Computed values

Compound; Symmetry; System; Theory; Remark; Result; experiment
ordered Cd0.2Hg0.6Zn0.2Se; No. 44; -; Stillinger-Weber (force field); -; V/N 26.9 Å³/atom; -
KICl2; No. 166; -; HSE06; without LO-TO splitting; highest optical phonon frequency at Γ 267 cm-1; -
stannite-type Cu2ZnGeSe4; -; (001) biaxial strain, ε = -2%; PBEsol; -; "strain energy 4.356 meV/atom; average in-plane stress (σxx + σyy)/2 (tensile > 0) -1.659 GPa"; -
LiCu2Ge; Fm-3m; -; PBEsol; without LO-TO splitting; highest optical phonon frequency at Γ 410 cm-1; -
CaScGa; No. 129; -; PBEsol; doubtful; "basal-plane ρe-ph at 300 K 69.54 μΩ cm; phonon resistivity ρph parallel to c at T = 300 K 85.43 μΩ cm; electron-phonon coupling parameter 0.272; electronic mean free path at T = 300 K 6.306 nm"; -
BaSrNiGa; No. 160; at 2 gigapascals; PBEsol; without LO-TO splitting; highest optical phonon frequency at Γ 213 cm-1; -
LaVO4; No. 88; -; r2SCAN; -; V/N 13.5 Å³/atom; LaVO4 (P21/c): volume 13.90 Å³/atom (293 K, diffraction)
ZrCu2Sn2; I4/mmm; -; r2SCAN+SOC; -; V/N 18.9 Å³/atom; -
Ga4AlAs2P3; Imm2; -; HISS; -; calculated bandgap 2.30 eV; -
Mn3Mo; No. 71; -; OFR2; -; V/N 12.1 Å³/atom; -
Ti5Ru; No. 65; uniaxially strained by +3% along [100], zero transverse strain; PBEsol; -; "D(E) averaged from about 0.2 eV below to about 0.2 eV above EF 1.298 states/eV per atom; strain energy 9.779 meV/atom; σ (uniaxial, tension positive) 6.378 GPa"; -
ordered Ga0.75Al0.25As0.25P0.75; No. 25; -; AM05; -; calculated bandgap 1.36 eV; -